## SnGe2SeTe2 (P3m1)
LDA results
calculated widest gap near the Fermi level: 0.344 eV
calculated gap between filled and empty levels: 0.344 eV

## TiSn2Se6 (R-3), neutral Ti on the Sn site, relative to the pure elements, supercell of 36 atoms
optB88-vdW results
remark: doubtful: it includes the strain energy of another functional's geometry
formation energy: -3.0 eV

## In5P4As (Imm2), (100) facet, 8.5 Å thin film
PBEsol results
remark: doubtful: it includes the strain energy of another functional's geometry
surface energy: 0.7 J/m2

## MgSn2PbO4 (I4mm)
PBE+D3(BJ) results
static dielectric constant: 14

## In2Al3As5 (Imm2)
PBEsol results
lowest optical phonon at the zone centre (negative if imaginary): 45.15 cm⁻¹

## TiOHCl (Pmm2), Te-for-Cl substitution, 12.5% Te substitution
PBEsol results
lattice constant a: 3.046 Å
lattice constant b: 2.992 Å
lattice constant c: 5.429 Å
mean distance from the doped site to its 4 nearest neighbours: 2.503 Å
change in volume per atom: 2.862 %

## Ca2PdCd (Amm2), (010) surface, 8.3 Å film
revPBE results
density of states within about 0.2 eV of the Fermi level: 0.591 states/eV per atom

## γ-TaNO, (001) facet, 6.4 Å thin film
PBE results
mean distance to the nearest neighbour: 1.941 Å
distance between the film's outermost nuclei: 4.733 Å
shortest distance between two atoms: 1.882 Å

## GeBi2SeTe3 (R3m)
PET-OMat-S (machine-learned potential) results
remark: doubtful: it includes the strain energy of another functional's geometry
formation energy: 0.0 eV/atom

## NaCu7O4 (C2/m), N-for-O substitution (4-fold site), 1-in-8 replacement
PBEsol results
lattice constant a: 6.360 Å
lattice constant b: 5.848 Å
lattice constant c: 8.607 Å
mean distance from the doped site to its 4 nearest neighbours: 1.802 Å
change in volume per atom: -0.467 %

## Ti3NbB4 (Pm), neutral Nb-on-Ti antisite (site 2 of 3), under -2.4% of biaxial strain in the (010) plane (on the ordered crystal's own axes), 32-atom cell, from the pure elements
PET-OMAD-S (machine-learned potential) results
formation energy: 0.0 eV

## SnBiSbS4 (R3m), 2D form, layer count 1
rev-vdW-DF2 results
formation energy: -0.4 eV/atom

## Ge2TeSe (Pmc21), sheet, 2 layers
rev-vdW-DF2 results
remark: doubtful: the cells may differ in a second way, such as a distortion that only some of them made, so their differences needn't come from the stated change
hole mass (harmonic mean over directions): 0.196 m_e

## Zr3C2 (R-3c), (0001) facet, 5.4 Å thin film
PBEsol results
surface energy: 2.6 J/m2

## Ge2As2Te5 (P-3m1), Al substituting for Ge, 1 in 8
MACE-MPA-0 (machine-learned potential) results
remark: doubtful: it includes the strain energy of another functional's geometry
substitution energy: -0.4 eV

## Sc4InAl3N8 (C2/m), neutral H at an interstitial site, relative to the pure elements, supercell of 48 atoms
r²SCAN results
formation energy: 1.8 eV

## WMoS4 (Cm)
PBE0@PBE results
calculated band gap: 2.0 eV
expt.: WMoS4 (alloy, P63/mmc): band gap 1.4 eV (photoluminescence at ambient conditions)

## ScBi2SbTe6 (Cm), neutral Bi on the Te site (site 1 of 6), relative to the pure elements, supercell of 30 atoms
LDA results
remark: doubtful: it includes the strain energy of another functional's geometry
formation energy: 0.9 eV

## Ta3VO10 (Amm2), Mo-for-Ta substitution (site 3 of 3), 1-in-9 replacement
PBEsol results
net spin moment of the cell: 1 μB
largest spin moment on one atom: 0.519 μB

## InGaSe2 (Cm), 2D form, 2-layer stack
LDA results
ionization energy: 5.6 eV

## LiAlS2 (R3m), (11-20) facet, 7.5 Å thin film
vdW-DF-cx results
electron affinity: 3.5 eV

## FeSe, As-for-Se substitution in a sheet, 12.5% As substitution
LDA results
remark: doubtful
work function: 4.4 eV

## SrGa2 (P6/mmm), K-for-Sr substitution, 1-in-8 replacement
vdW-DF2 results
remark: doubtful: it includes the strain energy of another functional's geometry
substitution energy: 1.0 eV

## WRe2 (P-3m1), neutral W on the Re site (next to 9 Re and 3 W), W-rich case, periodic cell with 24 atoms
PBEsol results
formation energy: 0.5 eV

## PbCdTe2 (R-3m)
WC results
calculated gap between filled and empty levels: 0.000 eV

## TaNbO5 (P21/m), (010) facet, 9.6 Å thin film
HSE06@PBE results
electron affinity: 3.3 eV

## Zr4CP4 (I4/mmm), (100) facet, 4.6 Å thin film
HSE06+D3(BJ) results
calculated smallest direct gap: 1.161 eV

## cubic Laves phase HfNi2, Pd-for-Ni substitution, 1-in-16 replacement
PBE results
density of states within about 0.4 eV of the Fermi level: 0.779 states/eV per atom

## HfPtSi (Pnma), (010) facet, 7.7 Å thin film
PBEsol results
work function: 4.6 eV

## TaWO4 (Cmmm), (100) facet, 7.0 Å thin film
PET-MAD-S 1.6 (machine-learned potential) results
surface energy: 1.7 J/m2

## Ta3Nb2VC3 (P3m1), Sc-for-Nb substitution (site 1 of 2), 1-in-8 replacement
r²SCAN results
substitution energy: 0.5 eV

## WMoO4 (Cm)
PET-OMAD-S+D3(BJ) (machine-learned potential) results
remark: without LO-TO splitting
highest zone-center phonon frequency: 698 cm-1